Computed values

According to PBE, the (10-10) surface of ZrN (P63/mmc) (5.5 Å film) (remark: doubtful: it includes the strain energy of another functional's geometry) has a surface energy of 2.01 J/m².

According to r2SCAN, Zr substituting for Ca in CaB3C3 (R3m) (1 in 4) has a substitution energy of -0.57 eV.

At the MACE-MPA-0 (machine-learned potential) level, the TiIrSi2 (110) surface (Pmc21, #26) (8.9 Å film) shows a surface energy of 1.07 J/m².

At the CHGNet 0.3.0 (machine-learned potential) level, the Tb3Al (111) surface (Pm-3m, #221) (5.5 Å film) shows a surface energy of 0.56 J/m².

At the PET-MAD-S 1.6 (machine-learned potential) level, TaNbWC3 (Imm2) shows a lowest optical phonon at the zone centre (negative if imaginary) of -38.88 cm⁻¹.

At the PBEsol level, the hexagonal ZnTe (11-20) surface (P63mc, #186) (4.3 Å film) shows an ionization potential of 5.62 eV. As measured, ZnTe (F-43m) has an ionisation energy of 5.79 eV.

At the HSE06 level, the HgZnSSe (11-20) surface (P3m1, #156) (6.0 Å film) shows a calculated smallest direct gap of 2.522 eV.

At the PBEsol level, the point defect N_O (4-fold site) in MgCdSn2O6 (R3, #146) (16.7% N) (remark: doubtful) shows a largest spin moment on one atom of 0.511 μB.

At the HSE06@PBE level, Mg2SnSiN4 (Pc, #7) shows a calculated band gap of 3.53 eV.

According to r2SCAN, the point defect V_Ti⁰ (site 1 of 3) in ordered Zr0.5Ti0.5N (Amm2, #38) (24-atom cell) has a mean outward shift of the defect site's first shell of neighbours of 0.112 Å and a largest shift of a host atom of 0.138 Å.

At the PBEsol+D3 level, a sheet of InAlSe2Te (Cm) (1 layer) shows a density of states within about 0.2 eV of the Fermi level of 0.118 states/eV per atom.

According to PBEsol, Al2B3N5 (C2, #5) has a calculated band gap of 3.16 eV.

According to HSE06, the point defect In_As⁰ in In3P2As (Pmm2, #25) (24-atom cell) (remark: doubtful: the moment doesn't fit the electron count, so bands are partly filled on this k-mesh) has a calculated gap between filled and empty levels of 0.000 eV, a net spin moment of the cell of 0.999 μB and a largest spin moment on one atom of 0.161 μB.

According to PBE, the point defect As_Ge (site 5 of 6) in ordered Si0.5Ge0.5 (P3m1, #156) (1 in 18) (remark: doubtful: it includes the strain energy of another functional's geometry) has a substitution energy of 0.57 eV.

At the r2SCAN+D3(BJ) level, InAlGaN3 (Cc, #9) shows a mean electronic relative permittivity of 5.455 and a long-wavelength refractive index (mean over directions) of 2.336.

According to PBE, the Ru2PtCoAl2 (110) surface (P4mm, #99) (4.1 Å film) has a work function of 4.85 eV.

According to r2SCAN, the ordered In0.25Ga0.75P (11-20) surface (P3m1, #156) (7.9 Å film) has an ionization potential of 5.72 eV.

According to PBEsol, HfGe3Si4O16 (P1, #1) (remark: doubtful) has a hole mass (harmonic mean over directions) of 5.888 m_e.

At the SevenNet-l3i5 (machine-learned potential) level, GaAl4As5 (R3m) shows a lowest optical phonon at the zone centre (negative if imaginary) of 45.67 cm⁻¹.

According to PBEsol, the YNbO4 (010) surface (P2/c, #13) (10.8 Å film) has an ionization potential of 7.07 eV.

At the AM05 level, CsRbH4P2O8 (Pm, #6) (remark: doubtful) shows a hole mass (harmonic mean over directions) of 4.787 m_e.

According to PBEsol, the point defect V_Cd⁰ (site 2 of 2) in MgCd2ZnO4 (Pm, #6) (32-atom cell) has a calculated widest gap near the Fermi level of 0.744 eV and a calculated gap between filled and empty levels of 0.000 eV.

At the PBEsol level, the bct Sn (100) surface (I4/mmm, #139) (6.0 Å film) shows a surface energy of 0.50 J/m². In experiments on Sn (phase not stated), the mean surface energy is 0.685 J/m² (at high temperature, zero creep).

At the PBE level, the point defect Al_Si in LaLuSi2O7 (C2, #5) (25% Al) shows a calculated widest gap near the Fermi level of 4.695 eV and a calculated gap between filled and empty levels of 0.000 eV.

According to HSE06@PBE, rhombohedral WS2 has a calculated smallest direct gap of 2.399 eV. When WS2 (R3m) is measured, the smallest direct gap is 2.06 eV (3R, 77 K, A exciton transition energy, exciton binding not added).

According to SevenNet-l3i5 (machine-learned potential), Cr2Mo2FeCoB4 (P2/m) has an energy of formation of -0.41 eV per atom.

At the LDA level, the point defect Mo_S⁰ in bulk Janus 2H-MoSSe (24-atom cell, from the pure elements) (remark: doubtful: it includes the strain energy of another functional's geometry) shows a defect formation energy of 5.98 eV.

At the rigid-ion Morse (force field) level, the (010) surface of MgZn2O3 (Imm2) (19.4 Å film) shows a surface energy of 1.28 J/m².

At the PET-OMat-S (machine-learned potential) level, orthorhombic PtSi (Pnma) shows an energy of formation of -0.67 eV per atom. In experiments on it, the formation enthalpy is -120 kJ/mol (298.15 K).

At the PBEsol level, the (11-20) surface of ZrTaNb2N4 (P3m1) (6.0 Å film) shows a surface energy of 2.77 J/m².

According to LDA, AlSb (F-43m) has a volume of 28.4 Å³ per atom. When it is measured, the volume is 28.86 Å³/atom (diffraction).

According to optB88-vdW, a sheet of WMoSSe3 (Cm) (2 layers) has an electron affinity of 4.29 eV.